Calculated properties

HISS gives Tl3BO3 (space group P63/m) a calculated smallest direct gap of 2.505 eV.
PBEsol predicts that ZrCu2Zn (space group Fm-3m) has a volume of 14.4 Å³ per atom. As measured, it has a volume of 14.75 Å³/atom (diffraction).
PBEsol gives Co3CuAl2 (space group P4mm) (biaxially strained by +1.5% in the (001) plane) a strain normal to the (001) plane of -2.118 %.
TM gives zinc-blende AlAs (space group F-43m) (+0.75% biaxial strain in the (110) plane) a volume of 22.8 Å³ per atom. As measured, unstrained AlAs (F-43m) has a volume of 22.67 Å³/atom (diffraction).
r²SCAN predicts that RbSrCO3F (space group P-6m2) (biaxially strained by +1% in the (10-10) plane) has a lattice constant c of 4.842 Å, a density of 3.553 g/cm³, a mean distance to the nearest neighbour of 1.854 Å, a shortest distance from F to its first shell of neighbours of 2.421 Å, a longest distance from F to its first shell of neighbours of 2.421 Å and a strain normal to the (10-10) plane of -0.622 %. Measurements on unstrained RbSrCO3F (P-6m2) find a = 5.3, c = 4.79 Å (293 K, diffraction).
HSE03 predicts that HfPt3S8 (space group P-3m1) has a calculated smallest direct gap of 1.623 eV.
LDA gives beta-Ga2O3 a volume of 10.3 Å³ per atom. Measurements on it find a volume of 10.44 Å³/atom (273 K, diffraction).
PBEsol predicts that AgBaIrH6 (space group F-43m) has a formation energy of -0.33 eV per atom.
PBEsol predicts that ZrAuCuAl (space group F-43m) (cell parameters taken from ZrNiCuAl) has a density of states within about 0.2 eV of the Fermi level of 0.333 states/eV per atom, a Drude plasma energy (mean over directions) of 5.458 eV and a resistivity times mean free path, ρλ (mean over directions) of 12.30 10⁻¹⁶ Ω m².
HSE06 predicts that Nb4Pd (space group C2/m) has a volume of 17.1 Å³ per atom.
PBEsol+U+D4 gives GdAlO3 (space group R-3c) a largest spin moment on one atom of 6.852 μB. Measurements on GdAlO3 (Pnma) find an ordered moment of 6.1 μB (for Gd, below 0.83 of the Néel temperature, neutron diffraction).
PBEsol+SOC gives Ni9CdIn2 (space group P-3m1) a density of states within about 0.4 eV of the Fermi level of 1.240 states/eV per atom, a largest spin moment on one atom of 0.328 μB and a largest orbital moment on one atom, in size of 0.031 μB.
PBEsol gives RbK2LaBr6 (space group R3) (on the lattice of RbK2LaI6) (remark: without LO-TO splitting) a highest zone-center phonon frequency of 146 cm⁻¹.
r²SCAN predicts that Ru2CuPtO8 (space group Immm) (biaxially strained by -1% in the (100) plane) (remark: without LO-TO splitting) has a highest zone-center phonon frequency of 757 cm⁻¹.
MACE-MPA-0 (machine-learned potential) gives Ba4SiGeS4Se4 (space group Pm) (uniaxial strain ε = -1.5% along [010]) a volume of 30.3 Å³ per atom.
r²SCAN+rVV10 predicts that BaCu2Si (space group R-3m) has a volume of 20.9 Å³ per atom.
r²SCAN gives MnCo5Pd2 (space group I4/mmm) a volume of 12.5 Å³ per atom.
HSE06 predicts that SrAgTeCl (space group P4/nmm) has a calculated smallest direct gap of 2.305 eV.
AM05 gives Nb2Sn (space group Cmmm) a density of states within about 0.2 eV of the Fermi level of 0.607 states/eV per atom.
HSE06 gives Au2Pd2SnSb (space group R3m) a calculated band gap of 0.00 eV.
r²SCAN+D3(BJ) predicts that Hf2SiPTe2 (space group P-4m2) has a formation energy of -0.92 eV per atom.
PET-OMat-S (machine-learned potential) gives CsAgMgTe2 (space group I-4m2) (uniaxial [100] strain of +3%, laterally clamped) an energy relative to the unstrained cell of 4.078 meV/atom and a uniaxial stress, positive in tension of 1.232 GPa.
HISS predicts that Sc2InN (space group C2/m) has a calculated band gap of 0.00 eV.
HSEsol+SOC gives Ca2CuZn3 (space group R-3m) a density of states within about 0.2 eV of the Fermi level of 0.469 states/eV per atom.